Calculated properties

Crystal & Space group & System & Functional & Remark & Average volume per atom [Å^3/atom] & lab value \\
\hline
intermetallic TiMnPb & P6$_{3}$/mmc & - & DFT (PBEsol) & doubtful & 17.2 & - \\
Ga$_{3}$BAsBi$_{3}$ & Cm & - & DFT (r2SCAN) & - & 26.4 & - \\
GaAl$_{4}$N$_{2}$P$_{3}$ & I$\bar{4}$m2 & +1.6% biaxial strain in the (001) plane & SG4 & - & 15.7 & - \\
In$_{2}$Al$_{3}$P$_{5}$ (indium aluminum phosphide) & I$\bar{4}$m2 & at 3 GPa & HISS & - & 21.5 & - \\
intermetallic V$_{5}$Cu & Cmmm & - & r2SCAN+SOC & - & 13.0 & - \\
stannous selenide (SnSe) & P6$_{3}$mc & - & rVV10 & - & 30.3 & SnSe (Fm-3m): volume = 27.27 Å³/atom (diffraction) \\
LiF & I4/mmm & - & vdW-DF2 & - & 11.0 & LiF (Fm-3m): volume = 8.17 Å³/atom (diffraction) \\
intermetallic SrZn$_{5}$ & P6/mmm & - & SevenNet-l3i5 (machine-learned potential) & - & 19.2 & SrZn5 (Pnma): volume = 19.59 Å³/atom (diffraction) \\
wakefieldite (yttrium vanadate) & - & - & SG4 & - & 13.2 & volume = 13.28 Å³/atom (diffraction) \\
Pb$_{3}$Sn$_{3}$S$_{2}$Se$_{4}$ & P$\bar{3}$m1 & +0.75% uniaxial strain along [1-100] & DFT (PBEsol) & - & 26.5 & - \\
Ge$_{2}$Sn$_{5}$Si & Cmm2 & -1.5% biaxial strain in the (001) plane & SevenNet-0 (machine-learned potential) & - & 32.2 & - \\
intermetallic LaPdBi$_{2}$ & P4/nmm & - & PET-OMat-S (machine-learned potential) & - & 27.7 & - \\